DFT-PBE run on Rb2Hg3Te4 (space group Ibam) finished: formation energy = -0.50 eV per atom
r²SCAN+rVV10 run on Rh₂SbTe₂ (space group R3m, rhombohedral) finished: formation energy = -0.43 eV per atom
DFT-r2SCAN run on TlMgVO4 (space group P63) finished: formation energy = -2.37 eV per atom
r²SCAN+rVV10 run on Fe₂P₂Rb (space group I4/mmm, tetragonal) finished: formation energy = -0.47 eV per atom
G0W0@HSE06 run on Co₂LiO₄ (space group P2/m, monoclinic) finished: minimum spin-conserving direct band gap (HSE06+G0W0) = 2.42 eV, CBM spin splitting ΔE_CBM (G₀W₀/HSE06) = 0.00 eV, Eg (G0W0/HSE06) = 2.23 eV, valence band edge spin splitting (HSE06+G0W0) = 0.00 eV
DFT-r2SCAN run on NiOs₂V (space group Cmcm, orthorhombic) finished: net magnetic moment μ = 0.00 μB per atom
DFT-r2SCAN run on B₄Co₉U₅ (space group P6/mmm, hexagonal) finished: calculated energy band gap = 0.00 eV
DFT-r2SCAN run on LiNbO3-type FeO₃Sc finished: site magnetic moment (max.) = 3.76 Bohr magnetons, magnetization = 0.00 T, lowest energy among non-FM spin configurations, referenced to FM = -237 meV per magnetic atom [lab value: ordered moment 3.71 μB (for Fe, 5 K, neutron powder diffraction)]
DFT-HSE06 run on AgAu₂IS (space group P2₁, monoclinic) finished: calculated minimum direct band gap = 1.91 eV
DFT-HSE06 run on AlLi₂MoO₄ (space group R3̄m, rhombohedral) finished: mean atomic volume = 8.4 Å³/atom
DFT-HSE06 run on GaNbO₆Sr₂ (space group I4/m, tetragonal) finished: calculated minimum direct band gap = 4.96 eV [lab value: band gap 3.8 eV (powder, diffuse reflectance)]
DFT-r2SCAN run on Li₂MnP (space group P4/nmm, tetragonal) finished: net magnetic moment μ = 0.00 μB per atom
r²SCAN+rVV10 run on Na₄S₄Ti (space group P4₂/nmc, tetragonal), treated as non-magnetic finished: formation energy = -1.45 eV per atom
r²SCAN+U run on CdMn₄O₅ (space group R3̄m, rhombohedral) finished: mean atomic volume = 11.4 Å³/atom
DFT-PBE run on B₅Re₃W (space group P6₃mc, hexagonal) finished: mean atomic volume = 10.4 Å³/atom
r²SCAN+rVV10 run on AlPO4 (space group P-3) finished: D_calc = 1.38 g cm⁻³, energy relative to the most stable decomposition products = 66 meV atom⁻¹, cohesive energy per atom = 5.94 eV per atom [lab value: AlPO4 (berlinite, P3121): density 2.57 g/cm³]